First-principles data

PBEsol gives Cs₂GeSeTe (P2₁/m) (remark: without LO-TO splitting) a top zone-centre optical mode of 246 1/cm.
r2SCAN predicts that Ga₄B₃P₇ (R3m) (remark: without LO-TO splitting) has a top zone-centre optical mode of 732 1/cm.
PBEsol predicts that Rb2AuCuSe2 (C2/m) (+2% uniaxial strain along [001]) (remark: without LO-TO splitting) has a top zone-centre optical mode of 314 1/cm.
LDA gives B8 AlP (at p = 8 GPa) (remark: without LO-TO splitting) a top zone-centre optical mode of 466 1/cm.
r2SCAN predicts that Al₂MoNaF₆ (Fm3̄m) (keeping the NaMoTl₂F₆ lattice) (remark: without LO-TO splitting) has a top zone-centre optical mode of 528 1/cm.
HISS predicts that InMg₃N₃ (P4/mmm) (remark: without LO-TO splitting) has a top zone-centre optical mode of 734 1/cm.
PET-OMat-S (machine-learned potential) gives SrSi2-type BaSi₂ ((001) plane strained biaxially by -2.4%) (remark: without LO-TO splitting) a top zone-centre optical mode of 344 1/cm. In the lab, BaSi2 (orthorhombic, Pnma) shows a highest zone-centre phonon of 486 cm⁻¹ (film, Raman microscopy).
PBEsol predicts that ordered In₀.₂Ga₀.₂Al₀.₆Sb (Imm2) (remark: without LO-TO splitting) has a top zone-centre optical mode of 327 1/cm.
r²SCAN+rVV10 gives tetradymite Bi₂Te₂S (uniaxially strained by -2% along [112̄0]) (remark: without LO-TO splitting) a top zone-centre optical mode of 206 1/cm.
r2SCAN gives ordered Sn₀.₃Si₀.₇ (I4̄m2) (uniaxially strained by +1.5% along [110]) (remark: without LO-TO splitting) a top zone-centre optical mode of 460 1/cm.
PBEsol gives Li2GaAlSe4 (I-42m) (remark: without LO-TO splitting) a top zone-centre optical mode of 398 1/cm.
vdW-DF3-opt2 predicts that ordered GaP₀.₂₅As₀.₂₅Sb₀.₅ (Pmm2) (uniaxially strained by +0.75% along [010]) (remark: without LO-TO splitting) has a top zone-centre optical mode of 312 1/cm.
PBEsol gives W₄MoZr (F4̄3m) (remark: without LO-TO splitting) a top zone-centre optical mode of 287 1/cm.
r2SCAN gives HfCdAg₂Se₂Te₂ (Fmm2) (remark: without LO-TO splitting) a top zone-centre optical mode of 224 1/cm.
MACE-MPA-0 (machine-learned potential) predicts that AgPdLu₂ (P4/mmm) (uniaxially strained by +1.5% along [110]) (remark: without LO-TO splitting) has a top zone-centre optical mode of 93 1/cm.
r2SCAN predicts that K₂GeF₂Cl₄ (I4/mmm) (remark: without LO-TO splitting) has a top zone-centre optical mode of 621 1/cm.
HSE06 predicts that Mn₃Al₂Hf (P4/mmm) (+5.4% shear deformation between [100] and [001]) (remark: without LO-TO splitting) has a top zone-centre optical mode of 301 1/cm.
MACE-MPA-0 (machine-learned potential) gives PtRu (P4/mmm) (remark: without LO-TO splitting) a top zone-centre optical mode of 158 1/cm.
rev-vdW-DF2 predicts that WMoS4 (P-6m2) (-2% uniaxial strain along [11-20]) (remark: without LO-TO splitting) has a top zone-centre optical mode of 463 1/cm.
PBEsol predicts that BaSeBr (Immm) (uniaxially strained by -1.5% along [010]) (remark: without LO-TO splitting) has a top zone-centre optical mode of 269 1/cm.
PBEsol predicts that Zr2TiAu (P4/mmm) (+0.8% biaxial strain in the (100) plane) (remark: without LO-TO splitting) has a top zone-centre optical mode of 239 1/cm.
r²SCAN+D3(BJ) predicts that Al₂Zn₂O₅ (Ima2) (remark: without LO-TO splitting) has a top zone-centre optical mode of 832 1/cm.
PET-OMAD-S (machine-learned potential) predicts that Ca2PtSn (P4/mmm) (remark: without LO-TO splitting) has a top zone-centre optical mode of 214 1/cm.
PBEsol gives GaPdYMg (F4̄3m) (remark: without LO-TO splitting) a top zone-centre optical mode of 228 1/cm.